Computed values

Compound  Symmetry  Functional  Remark  Formation energy [eV/atom]  observed
B2 TiCo  -  PET-OMat-S (machine-learned potential)  -  -0.40  formation enthalpy -82.6 kJ/mol (298 K, direct synthesis calorimetry)
Cr₃Mn₃Bi₂ intermetallic  P-6m2, hexagonal  PBE  -  0.45  -
La₅AlO₉ (lanthanum aluminum oxide)  R3, rhombohedral  PBE  -  -3.34  -
Zn₂BeS₂Te  Imm2, orthorhombic  r2SCAN+D3(BJ)  doubtful: it includes the strain energy of another functional's geometry  -0.82  -
CuYS₂ (copper yttrium sulfide)  Pnma, orthorhombic  MACE-MPA-0 (machine-learned potential)  doubtful: it includes the strain energy of another functional's geometry  -1.31  -
AgTaO₃ (silver tantalum oxide)  R-3c, rhombohedral  PBE  doubtful: it includes the strain energy of another functional's geometry  -1.98  -
TaWS₂Se₂  P3m1, trigonal  PET-OMat-S (machine-learned potential)  doubtful: it includes the strain energy of another functional's geometry  -0.78  -
Mo2Ru5Co  Amm2  MACE-MPA-0 (machine-learned potential)  -  -0.03  -